Computed values

Within PBEsol, HfTiN2 in P4/mmm, #123 (-0.8% uniaxial strain along [110]) (remark: without LO-TO splitting) is found to have a highest phonon wavenumber at q = 0 (without LO–TO splitting) of 602 cm^-1.
Within PBE, zinc-blende cadmium(II) sulfide in F-43m, #216 (+0.75% biaxial strain in the (111) plane) (remark: without LO-TO splitting) is found to have a highest phonon wavenumber at q = 0 (without LO–TO splitting) of 213 cm^-1. In the lab, CdS (F-43m) shows a highest zone-centre phonon of 246 cm⁻¹ (film, 4.1 nm, 100 K, in situ resonant Raman).
BaMgOTe in R3m, #160 was studied in SevenNet-l3i5+D3(BJ) (machine-learned potential) (remark: without LO-TO splitting), where its highest phonon wavenumber at q = 0 (without LO–TO splitting) equals 308 cm^-1.
Within r2SCAN, B2 potassium iodide (remark: without LO-TO splitting) is found to have a highest phonon wavenumber at q = 0 (without LO–TO splitting) of 78 cm^-1. As measured, KI (Fm-3m) has a highest zone-centre phonon of 101 cm⁻¹ (film, far-infrared transmission).
W3Mo5 in C2/m was studied in EAM (force field) (remark: without LO-TO splitting), where its highest phonon wavenumber at q = 0 (without LO–TO splitting) equals 274 cm^-1.
Within optB86b-vdW, fluorite-type CoSi2 in Fm-3m (remark: without LO-TO splitting) is found to have a highest phonon wavenumber at q = 0 (without LO–TO splitting) of 335 cm^-1.
Ga7N4As3 in R3m, #160 was studied in PET-OMAD-S (machine-learned potential) (remark: without LO-TO splitting), where its highest phonon wavenumber at q = 0 (without LO–TO splitting) equals 608 cm^-1.
Cs2S3 in Cmc21 (+2% biaxial strain in the (010) plane) was studied in LDA (remark: without LO-TO splitting), where its highest phonon wavenumber at q = 0 (without LO–TO splitting) equals 447 cm^-1.
Within PET-OMAD-S (machine-learned potential), ZrHf2N4 in R3m, #160 (remark: without LO-TO splitting) is found to have a highest phonon wavenumber at q = 0 (without LO–TO splitting) of 796 cm^-1.
Sr2TiSnO6 in I4/m, #87 (+0.8% uniaxial strain along [100]) was studied in rigid-ion Morse (force field) (remark: doubtful: this method may have relaxed the cell to another structure than the given one; without LO-TO splitting), where its highest phonon wavenumber at q = 0 (without LO–TO splitting) equals 867 cm^-1.
Within PET-OMAD-S (machine-learned potential), NbCu in Pm-3m, #221 (remark: without LO-TO splitting) is found to have a highest phonon wavenumber at q = 0 (without LO–TO splitting) of 171 cm^-1.
SnSi4Ge5 in R3m, #160 was studied in PET-OMat-S (machine-learned potential) (remark: without LO-TO splitting), where its highest phonon wavenumber at q = 0 (without LO–TO splitting) equals 390 cm^-1.
Fe5Ni3 in C2 was studied in PET-OMat-S (machine-learned potential) (remark: without LO-TO splitting), where its highest phonon wavenumber at q = 0 (without LO–TO splitting) equals 307 cm^-1.
cubic K2AgSbCl6 was studied in PET-OMat-S (machine-learned potential) (remark: without LO-TO splitting), where its highest phonon wavenumber at q = 0 (without LO–TO splitting) equals 269 cm^-1.
Within MACE-MPA-0 (machine-learned potential), CuAl5 in P-3m1, #164 (remark: without LO-TO splitting) is found to have a highest phonon wavenumber at q = 0 (without LO–TO splitting) of 267 cm^-1.
Within r2SCAN, L12 lanthanum tristannide (+2.25% uniaxial strain along [001]) (remark: without LO-TO splitting) is found to have a highest phonon wavenumber at q = 0 (without LO–TO splitting) of 141 cm^-1.
A sheet of NiBr2 was studied in LDA (remark: without LO-TO splitting), where its highest phonon wavenumber at q = 0 (without LO–TO splitting) equals 220 cm^-1.
B2NP in R3m, #160 (+1% biaxial strain in the (0001) plane) was studied in SevenNet-0 (machine-learned potential) (remark: without LO-TO splitting), where its highest phonon wavenumber at q = 0 (without LO–TO splitting) equals 919 cm^-1.
Within PBEsol, a two-dimensional crystal of ZrSeTe (remark: without LO-TO splitting) is found to have a highest phonon wavenumber at q = 0 (without LO–TO splitting) of 248 cm^-1.
rutile SnO2 in P42/mnm (-2% uniaxial strain along [001]) was studied in LDA (remark: without LO-TO splitting), where its highest phonon wavenumber at q = 0 (without LO–TO splitting) equals 748 cm^-1. Experimentally, unstrained SnO2 (rutile, P42/mnm) has a highest zone-centre phonon of 776 cm⁻¹ (single crystal, B2g, Raman).
TlLiOS in P4/nmm, #129 was studied in vdW-DF-cx (remark: without LO-TO splitting), where its highest phonon wavenumber at q = 0 (without LO–TO splitting) equals 500 cm^-1.
Within PBEsol, Ga2O3 in C2/c (remark: without LO-TO splitting) is found to have a highest phonon wavenumber at q = 0 (without LO–TO splitting) of 757 cm^-1. Experimentally, Ga2O3 (β, C2/m) has a highest zone-centre phonon of 763 cm⁻¹ (298 K, Ag(10), highest Raman-active mode).
Pt2CuAl in I-4m2, #119 was studied in PBEsol (remark: without LO-TO splitting), where its highest phonon wavenumber at q = 0 (without LO–TO splitting) equals 240 cm^-1.
wurtzite indium(III) arsenide in P6_3mc, #186 was studied in PBE+D3 (remark: without LO-TO splitting), where its highest phonon wavenumber at q = 0 (without LO–TO splitting) equals 208 cm^-1. When InAs (P63mc) is measured, the highest zone-centre phonon is 217.2 cm⁻¹ (nanostructure, 78 K, Raman scattering).